Calculated properties

Calculations on Ca4FeNi2C5 in C2/m (+3% biaxial strain in the (001) plane, other dimensions held) with HSE06 (remark: not the ground state) yield a magnetic moment of 0.25 Bohr magnetons per atom.
With N12, we obtain for Ga₂In₂PSb₃ in P4̄m2 a C44 of 37.02 GPa, an isotropic Poisson ratio (VRH) of 0.260, a Vickers hardness (empirical model) of 4.406 GPa, a polycrystalline longitudinal elastic wave velocity vl of 4.058 km/s, a polycrystalline shear wave velocity of 2.312 km/s and a Debye temperature from elastic wave velocities of 248.7 K.
Calculations on MnIr₅V₂ in Amm2 (in the unit cell of Ta₂Ir₅Mn) with vdW-DF-cx yield an average DOS within approximately ±0.2 eV of the Fermi level of 0.757 states/eV per atom, a near-EF spin polarization of -24.11 % and a maximum spin magnetic moment on a single atom of 2.818 Bohr magnetons.
Calculations on AlRu₂Ta₂ in P4/mbm with MACE-MPA-0 (machine-learned potential) yield a heat of formation of -0.25 eV per atom.
With PBEsol, we obtain for rhombohedral perovskite AlLaO₃ ([0001]–[112̄0] shear strain: +3%) an E_onset (α = 10 μm⁻¹) of 4.894 eV, a R at 589 nm of 14.86 %, a RI at 589 nm of 2.255, an extinction coefficient κ (λ = 589 nm) of 0.000, a RI at 193 nm of 2.435 and an extinction coefficient κ (λ = 193 nm) of 0.685. In experiments on unstrained AlLaO3 (R-3c), the refractive index is 2 (at 1240 nm, spectroscopic ellipsometry).
Calculations on Fe2Co7 in P-31m with EAM (force field) yield a C44 of 45.80 GPa, an isotropic Poisson ratio (VRH) of 0.357, a polycrystalline longitudinal elastic wave velocity vl of 5.213 km/s, a polycrystalline shear wave velocity of 2.459 km/s and a Debye temperature from elastic wave velocities of 368.1 K.
With HISS, we obtain for NbCo2 in P63/mmc (+1.6% biaxial strain in the (0001) plane, other dimensions held) a computed band gap Eg of 0.00 eV. When unstrained NbCo2 (MgCu2 type, Fd-3m) is measured, the band gap is 0 eV (a metal, no gap).
With PBEsol+D3(BJ), we obtain for GeS₂ in I4̄2d (ε_biax = +2% in the (100) plane) a mean atomic volume of 22.1 Å3/atom. Measurements on unstrained GeS2 (I-42d) find a volume of 22.88 Å³/atom (diffraction).
With rVV10, we obtain for SnPt₅Mg in P4/mmm a minimum optical phonon frequency ω_min at the Γ point (imaginary modes negative) of 59.46 1/cm.
Calculations on C₂₄H₁₆S₂ in P2₁ with rVV10 yield a computed band gap Eg of 1.73 eV.
With TM, we obtain for Bi₂CaHg₂Na₂ in R3̄m (ε_biax = +1% in the (0001) plane) an average DOS within approximately ±0.2 eV of the Fermi level of 0.349 states/eV per atom.
With PBEsol, we obtain for Sn₃ZnIr₄Ca₂ in P4̄m2 a heat of formation of -0.39 eV per atom.